DFT results

PBE gives hafnium tin oxide (HfSnO₄) (P2/c) a highest Γ-point phonon frequency of the simulation cell of 737.9 cm⁻¹.

PBE+D3(BJ) gives a neutral Se-on-Te antisite in Ga2TeSe (P-6m2) (32-atom cell, from the pure elements) a formation energy E_f of -0.6 eV.

HSE06 predicts that Zr2GeSiO8 (I-4) has a calculated max. energy gap near EF of 5.769 eV and a calculated HOMO-LUMO gap of 5.769 eV.

SevenNet-l3i5 (machine-learned potential) predicts that the neutral Cd vacancy in cadmium platinum fluoride (CdPtF₆) (R3̄) (32-atom simulation cell, with respect to the elemental phases) has a formation energy E_f of 5.8 eV.

PBE predicts that a (101̄0) slab of titanium palladium germanide (TiPdGe) (P6̄2m) (slab thickness = 15.4 Å) has a nearest-neighbor distance averaged over all atoms of 2.572 Å, an extent of the slab's atomic coordinates along the surface normal of 14.08 Å and a minimum interatomic distance of 2.450 Å.

PBE0@PBE gives a (112̄0) slab of indium aluminum antimonide (InAl₂Sb₃) (P3m1) (slab thickness = 4.5 Å) a CBM depth below vacuum of 3.1 eV.

SCAN predicts that the (001) surface of rock-salt SrTe (Fm-3m) (13.4 Å film) has an IP of 4.7 eV.

In experiments on C (Fd-3m), the volume is 5.67 Å³/atom (diffraction). LDA predicts that C (carbon) (Ia3̄) has a mean atomic volume of 5 Å³/atom.

SCAN gives a (112̄0) slab of indium aluminum antimonide (InAlSb₂) (P3m1) (slab thickness = 8.9 Å) a CBM depth below vacuum of 3.9 eV.

PBE predicts that a (100) slab of TiAl3-type Pt₃V (slab thickness = 5.8 Å) has a surface formation energy of 2.4 J m⁻².

PBE predicts that the neutral La vacancy in LaYO₃ (lanthanum yttrium oxide) (P2/m) (30-atom simulation cell, with respect to the elemental phases) (remark: doubtful: it includes the strain energy of another functional's geometry) has a formation energy E_f of 11.1 eV.

r2SCAN gives Al3GaP4 (P-43m) an excess enthalpy over a mechanical mixture of F4̄3m GaP and F4̄3m AlP of 2.593 meV atom⁻¹.